{"formula": "ZnSnSb2", "sg": "I-42d", "xc": "DFT-r2SCAN", "ρ [g/cc]": 5.62, "decomposition energy (negative if stable) [meV per atom]": -44, "atomisation energy per atom [eV/atom]": 2.55, "observed": "density = 5.752 g/cm³ (chalcopyrite, X-ray)"}
{"formula": "Ca3Rh4Ge4", "sg": "I-43m, cubic", "xc": "r²SCAN, from the Fermi surface", "average plasma frequency [eV]": 2.60}
{"formula": "Dy3Pt4Ga4", "sg": "Immm, orthorhombic", "xc": "a learned potential, quasi-harmonic to first order, on a structure that the potential relaxed and DFT didn't", "thermal expansion coefficient along the c axis at 300 K from a machine-learned potential [×10⁻⁶ K⁻¹]": 7.5}
{"formula": "ScTiGe", "sg": "P4/nmm, tetragonal", "xc": "DFT-r2SCAN", "average volume per atom [A^3/atom]": 18.6}
{"formula": "SrZn2Ge2O7", "sg": "C2/c", "xc": "DFT-r2SCAN", "average volume per atom [A^3/atom]": 13.5}
{"formula": "Cs4Br9Cl3", "sg": "Pm", "xc": "an optimally tuned hybrid with spin-orbit coupling", "theoretical bandgap energy [eV]": 4.82}
{"formula": "TiTa2Te6", "sg": "P-31m, trigonal", "xc": "r²SCAN+rVV10", "net transport spin polarization along the majority-spin direction [%]": 0.0, "√⟨v_F²⟩ [10⁵ m/s]": 4.74, "lowest plasma frequency ωp along any direction [eV]": 2.11, "ρ × λ [10⁻¹⁶ Ω m²]": 17.8, "ρλ along the best axis [10⁻¹⁶ Ω m²]": 13.8, "ρ0λ along the worst transport axis [10⁻¹⁶ Ω m²]": 43.4}
{"formula": "Cu2S", "sg": "P43212", "xc": "PBEsol, at 300 K with vibrations", "PBEsol volume at 300 K including vibrational effects [A^3/atom]": 14.35, "observed": "volume = 15.02 Å³/atom (diffraction)"}
{"formula": "ordered HfSn0.5Ge0.5Te", "sg": "P-4m2, tetragonal", "xc": "r²SCAN+rVV10", "magnetic moment per atom [μB per atom]": 0.00}
{"formula": "LiBi(CO3)2", "sg": "Pmc2_1, orthorhombic", "xc": "DD-r²SCANH with spin-orbit coupling", "theoretical bandgap energy [eV]": 6.37}
{"formula": "L10 FePt", "sg": "P4/mmm", "xc": "DFT-r2SCAN", "E_f [eV/atom]": -0.34, "observed": "formation enthalpy = -45.9 kJ/mol (give or take 0.02)"}
{"formula": "Li3H2F", "sg": "Cmc21", "xc": "r²SCAN, for one domain at 0 K", "magnitude of the longitudinal piezoelectric coefficient d33 along c [pC/N]": 101.2}
{"formula": "HfTiNi", "sg": "Fmmm, orthorhombic", "xc": "DFT-r2SCAN", "remark": "the magnetic order is undecided", "maximum atomic magnetic moment μ_max [μB]": 0.33, "net magnetization [T]": 0.07, "spin polarization ratio at the Fermi energy (absolute value) [%]": 15, "energy change from FM to the most stable non-FM ordering [meV per magnetic atom]": 2}
{"formula": "NaSrSn", "sg": "P6_3/mmc, hexagonal", "xc": "r²SCAN+rVV10", "planar-surface αs [%]": 56, "plasmonic quality factor −ε1/ε2 at 1064 nm": 0.79, "R(1064 nm) [%]": 57, "luminous transmittance in daylight (10 nm film) [%]": 40, "absolute reflectance anisotropy between polarizations at 1064 nm [points]": 25}
{"formula": "Sr3Cu2Sc2O5S2", "sg": "I4/mmm", "xc": "r²SCAN, of the electrons alone, at long wavelengths", "refractive index": 2.258, "birefringence": 0.133}
{"formula": "AlP", "sg": "P4_2/mnm, tetragonal", "xc": "DFT-r2SCAN", "ρ [g/cc]": 2.24, "decomposition energy (negative if stable) [meV per atom]": 72, "atomisation energy per atom [eV/atom]": 4.16, "observed": "AlP (zincblende, F-43m): density = 2.424 g/cm³ (calculated from crystal structure), cohesive energy = 198 kcal/mol"}